Computed values

PBEsol gives Ag2In2GeO6 (space group C2/m) a formation energy of -1.2 eV/atom. PBEsol gives indium manganese gallium fluoride (InMnGaF₆) (space group P312) a bulk modulus of 37 GPa. LDA predicts that Bi₂STeF₂ (space group P3m1) has a formation energy of -1.2 eV/atom. PBEsol predicts that magnesium hafnium nitride (MgHfN₂) (space group R3̄m) (pressurized to 7.5 GPa) (remark: without LO-TO splitting) has a highest zone-center phonon of 671 cm-1. r2SCAN gives Al₄BP₅ (space group R3m) a formation energy of -0.5 eV/atom. HISS predicts that calcium lanthanum iron carbide (Ca₃LaFe₄C₄) (space group I4mm) ((100)-plane biaxial strain: -1.5%) has a calculated band gap of 0.0 eV. PBEsol predicts that Ba2SnPbO6 (space group C2/m) has an electron effective mass of 0.47 m_e. PBEsol predicts that HfMoB4 (space group Immm) has a volume of 9 Å³/atom. PET-OMAD-S (machine-learned potential) predicts that palladium tin selenide (PdSnSe₂) (space group R3̄m) has an elastic constant C44 of 49.41 GPa, a Poisson's ratio (Hill average) of 0.345, a longitudinal speed of sound in a polycrystal of 3.993 km/s, a transverse speed of sound in a polycrystal of 1.943 km/s and an elastic Debye temperature of 236.4 K. PBEsol gives VPt₅ intermetallic (space group P4/mmm) a volume of 15 Å³/atom. evGW0@r2SCAN gives tetradymite-type Sb₂SeTe₂ a calculated smallest direct gap of 0.313 eV. In experiments on Sb2SeTe2 (R-3m), the band gap is 0.34 eV (296 K, optical transmission). HSE06 gives Sn2Pt2S7Te (space group Cm) (+1.8% shear strain between [001] and [010]) a mean distance to the nearest neighbour of 2.433 Å, a shortest distance from Pt to its first shell of neighbours of 2.364 Å and a longest distance from Pt to its first shell of neighbours of 2.636 Å.